Computed values

Rh2MnPb [No. 225]; r2SCAN+rVV10; volume: 15.9 Å³ per atom [experiment: volume = 15.41 Å³/atom (diffraction)]
manganese thiophosphate [No. 12]; DFT-HSE06; calculated E_g: 2.94 eV [experiment: band gap = 2.94 eV (layered MPS3 structure, 5 K, optical)]
K2NiF4-type dibarium stannate; DFT-PBE; total magnetic moment per atom: 0.00 μ_B/atom
LaMoF7 [No. 59]; r2SCAN+rVV10; bulk modulus: 42 GPa
Na3CrS4 [No. 217]; DFT-r2SCAN; volume: 21.2 Å³ per atom
Sn2SbSe2I3 [No. 36]; DD-RSH-CAM with spin-orbit coupling; calculated E_g: 1.53 eV [experiment: Sn2SbSe2I3 (phase not stated): band gap = 1.22 eV]
Co3Fe3O6(BO3)2 [No. 11]; DFT-r2SCAN; formation energy: -1.70 eV atom⁻¹
CsKCrI4 [No. 119]; DFT-r2SCAN; density: 3.54 g/cm3; decomposition energy (negative if stable): 51 meV per atom; cohesive energy per atom: 2.66 eV atom⁻¹
Nd3Ni2B2N3 [No. 139]; DFT-PBE; bulk modulus: 157 GPa
La2ZnNiO5 [P2/m]; r2SCAN+U; calculated E_g^dir: 1.94 eV
Sr2BrCl3 [Pn-3m]; DFT-r2SCAN; ion-clamped dielectric constant (r²SCAN): 2.88
Ni3Fe3O8 [No. 44]; DFT-r2SCAN; formation energy: -1.43 eV atom⁻¹
lithium bisulfate [No. 1]; G0W0 with the Bethe-Salpeter equation (from r2SCAN); lowest direct excitonic transition energy from G₀W₀ and the Bethe–Salpeter equation: 8.33 eV; calculated exciton binding energy included in the optical gap: 1.85 eV
K3CrS4 [Fmm2]; r2SCAN+rVV10; volume: 26.8 Å³ per atom
ZnSi3C2N2 [No. 115]; DFT-r2SCAN; volume: 10.3 Å³ per atom
plumbous oxide [No. 72]; r2SCAN+rVV10; density: 9.61 g/cm3; decomposition energy (negative if stable): 7 meV per atom; cohesive energy per atom: 4.24 eV atom⁻¹ [experiment: PbO (phase not stated): density = 9.53 g/cm³, cohesive energy = 662 kJ/mol (heats of formation)]
Lu3Cu4Ge4 [Immm]; DFT-r2SCAN; density: 9.69 g/cm3; decomposition energy (negative if stable): -40 meV per atom; cohesive energy per atom: 4.64 eV atom⁻¹; density of states at the Fermi level: 0.18 per eV per atom
zircon-type scandium orthoarsenate [No. 141]; DFT-r2SCAN; total magnetic moment per atom: 0.00 μ_B/atom
germanium ditelluride [No. 7]; r2SCAN+D4; volume: 31.1 Å³ per atom
Ba2InUO6 [Fm-3m]; r2SCAN+U; formation energy: -3.10 eV atom⁻¹
BaFe2S3 [No. 38]; DFT-r2SCAN; formation energy: -1.24 eV atom⁻¹
U2BiH2 [No. 139]; DFT-PBE; density: 13.16 g/cm3; decomposition energy (negative if stable): -11 meV per atom; cohesive energy per atom: 4.08 eV atom⁻¹; density of states at the Fermi level: 1.18 per eV per atom
HfFeSb [No. 216]; DFT-PBE; total magnetic moment per atom: 0.33 μ_B/atom
CsCrCl3 [Cmcm]; DFT-HSE06; total magnetic moment per atom: 0.00 μ_B/atom
NaAlSi2O6 jadeite, compare: mixture; DFT-PBEsol; GGA-PBEsol atomic volume: 10.14 Å³ per atom; E_f (PBEsol): -2.821 eV atom⁻¹ [experiment: volume = 10.04 Å³/atom (213 K, diffraction), formation enthalpy = -3025.1 kJ/mol (jadeite, 298 K)]
Swarts reagent [No. 173]; DFT-HSE06; calculated E_g: 5.78 eV [experiment: SbF3 (Ama2): optical gap = 4.3 eV (UV-vis-NIR absorption edge)]
Gd3SnC [No. 221]; DFT-r2SCAN; density: 8.27 g/cm3; decomposition energy (negative if stable): -73 meV per atom; cohesive energy per atom: 5.27 eV atom⁻¹; density of states at the Fermi level: 0.30 per eV per atom
Fe3WN4 [No. 31]; r2SCAN+rVV10; volume: 11.5 Å³ per atom
magnesium dimolybdate [No. 148]; PBEsol, at 300 K with vibrations; PBEsol volume at 300 K including vibrational effects: 20.17 Å³ per atom [experiment: MgMo2O7 (P21/c): volume = 15.68 Å³/atom (diffraction)]
caesium iodate [No. 160]; r2SCAN0; calculated E_g: 5.45 eV [experiment: band gap = 4.2 eV (powder)]
LuIr2Be3 [No. 191]; DFT-r2SCAN; bulk modulus: 163 GPa
Li2EuBe2Ge2 [No. 194]; r2SCAN+rVV10; density: 4.73 g/cm3; decomposition energy (negative if stable): 23 meV per atom; cohesive energy per atom: 3.49 eV atom⁻¹; density of states at the Fermi level: 0.47 per eV per atom